{"formula": "Y4AlGa3O12", "sg": "P-1", "xc": "HISS", "computed bandgap [eV]": 7.60}
{"formula": "scandium disilicate (Sc2Si2O7)", "sg": "P2_1/c", "xc": "HSE06", "computed bandgap [eV]": 6.64}
{"formula": "ordered ScSi0.5Ge0.5", "sg": "Amm2", "case": "+1.12% shear strain between [010] and [001]", "xc": "PBEsol+SOC", "computed bandgap [eV]": 0.00}
{"formula": "ordered CuHgInTe0.5S2.5", "sg": "P1", "xc": "r2SCAN", "computed bandgap [eV]": 0.00}
{"formula": "AgBaP", "sg": "P-6m2", "case": "-4.5% uniaxial strain along [0001], other dimensions held", "xc": "M06", "computed bandgap [eV]": 1.45}
{"formula": "Ir3RhTa2Ti2", "sg": "Fmmm", "case": "on the lattice of Ta2Mn2Ir3Rh", "xc": "HSE06", "computed bandgap [eV]": 0.00}
{"formula": "NiAs-type scandium monotelluride", "case": "-1.5% uniaxial strain along [11-20]", "xc": "HSE06", "computed bandgap [eV]": 0.00}
{"formula": "AgAlCl6Cs2", "sg": "Fm-3m", "case": "on the lattice of Cs2KAlCl6", "xc": "rev-vdW-DF2", "computed bandgap [eV]": 2.15}
{"formula": "Al2As6Ga3In", "sg": "Pmm2", "case": "on the lattice of InGa3Al2P6", "xc": "LDA", "computed bandgap [eV]": 0.84}
{"formula": "BaLa3Pd", "sg": "I4mm", "xc": "r2SCAN+D3(BJ)-ATM", "computed bandgap [eV]": 0.00}
{"formula": "NiV5", "sg": "P-1", "xc": "r2SCAN", "computed bandgap [eV]": 0.00}
{"formula": "CdS", "sg": "P42/mnm", "xc": "HSE06", "computed bandgap [eV]": 2.01, "lab value": "CdS (P63mc): band gap = 2.42 eV (bulk)"}
{"formula": "MoZr3", "sg": "Immm", "xc": "PBEsol", "computed bandgap [eV]": 0.00}
{"formula": "Ba2CoGa", "sg": "R3m", "xc": "LDA", "computed bandgap [eV]": 0.00}
{"formula": "Ge3O4", "sg": "P2_1/c", "case": "+1.5% uniaxial strain along [001]", "xc": "DD-RSH-CAM", "computed bandgap [eV]": 3.73}
{"formula": "GaMoY", "sg": "P4/nmm", "xc": "HSE06", "computed bandgap [eV]": 0.00}
{"formula": "potassium hexafluorotantalate (KTaF6)", "sg": "Fm-3m", "case": "on the lattice of TlTaF6", "xc": "TASK", "computed bandgap [eV]": 8.10}
{"formula": "CaBiS2Cl", "sg": "C2/m", "xc": "PBEsol", "computed bandgap [eV]": 2.00}
{"formula": "Ir2RhPt", "sg": "Pmm2", "xc": "rMS-RPBEl", "computed bandgap [eV]": 0.00}
{"formula": "BBi3In2", "sg": "Cm", "xc": "HSE06", "computed bandgap [eV]": 0.00}
{"formula": "Te4W3", "sg": "P6_3/m", "case": "+3% uniaxial strain along [1-100]", "xc": "r2SCAN", "computed bandgap [eV]": 0.00}
{"formula": "boron monosulfide (BS)", "sg": "P-3m1", "case": "on the lattice of BSe", "xc": "CAM-B3LYP", "computed bandgap [eV]": 5.91, "lab value": "unstrained BS (rhombohedral layered r-BS, R-3m): band gap = 3.1 eV (powder, 300 K, UV-visible absorption spectroscopy)"}
{"formula": "LuNaO2", "sg": "P6_3/mmc", "case": "+1% uniaxial strain along [1-100]", "xc": "r2SCAN+rVV10", "computed bandgap [eV]": 4.04}
{"formula": "CdSnAsBi", "sg": "I212121", "xc": "r2SCAN+SOC", "computed bandgap [eV]": 0.00}